{"compound": "monoclinic TaNbO5", "space_group": "P21/m, #11", "system": "phosphorus atom occupying an oxygen lattice site (next to 1 Nb and 1 Ta), substitution level 1/20", "method": "GGA-PBEsol", "theoretical largest spacing between adjacent energy levels near the Fermi level [eV]": 0.701, "theoretical HOMO-LUMO energy gap ΔEHL [eV]": 0.701}
{"compound": "cubic K2AgInCl6", "space_group": "Fm-3m, #225", "method": "PET-OMAD-S (machine-learned potential)", "Voigt–Reuss–Hill shear modulus [GPa]": 9.56, "E_VRH [GPa]": 26.07, "elastic constant C11 [GPa]": 52.93, "elastic constant C12 [GPa]": 21.23, "elastic constant C44 [GPa]": 6.73, "Poisson's ratio (Voigt–Reuss–Hill average)": 0.363}
{"compound": "rock-salt RbH", "space_group": "Fm-3m", "system": "(110) surface, 8.4 Å film", "method": "HSE06@PBE", "theoretical lowest direct band-gap energy E_dir [eV]": 3.550, "measured": "bulk RbH (Fm-3m): band gap = 4.91 eV (powder, optical transmission)"}
{"compound": "monoclinic W2Se3S", "space_group": "Cm, #8", "system": "sheet, thickness of 2 layers", "method": "rev-vdW-DF2", "effective mass of electrons [m_e]": 0.62}
{"compound": "1T-TiSe2", "space_group": "P-3m1, #164", "system": "sheet, 1 ML", "method": "r2SCAN+rVV10", "DOS within ~0.2 eV of EF [states/eV per atom]": 0.222}
{"compound": "tetragonal TaNbP2O10", "space_group": "P4mm, #99", "system": "neutral vacancy on the oxygen sublattice (site 3 of 4), 28-atom supercell, referenced to the pure elements", "method": "SevenNet-l3i5 (machine-learned potential)", "defect formation energy [eV]": 6.15}
{"compound": "hexagonal K3P", "space_group": "P63/mmc, #194", "system": "(0001) facet, 15.2 Å slab", "method": "GGA-PBE", "ionization potential [eV]": 2.10}
{"compound": "monoclinic Ga4YInAl4N10", "space_group": "Pm, #6", "method": "GGA-PBEsol", "theoretical energy band gap [eV]": 1.15}
{"compound": "monoclinic Mo4GaSe4S4", "space_group": "Cm, #8", "system": "neutral vacancy on the molybdenum sublattice (next to 3 Mo, 3 S and 3 Se), 26-site supercell", "method": "GGA-PBEsol", "remark": "doubtful", "DOS within ~0.4 eV of EF [states/eV per atom]": 0.344, "spin polarisation of the electronic states near the Fermi level [%]": -8.66}
{"compound": "rhombohedral Bi2Te2Se", "space_group": "R-3m, #166", "system": "sheet, 1 ML", "method": "LDA", "E_vac − E_CBM [eV]": 4.53}
{"compound": "rhombohedral ZnSnPAs", "space_group": "R3m, #160", "system": "(11-20) facet, 8.3 Å slab", "method": "GGA-PBE", "ionization potential [eV]": 4.90}
{"compound": "tetragonal Y4O4Br3Cl", "space_group": "I4mm, #107", "method": "GGA-PBEsol", "remark": "doubtful: it includes the strain energy of another functional's geometry", "formation energy per atom [eV atom⁻¹]": -3.10}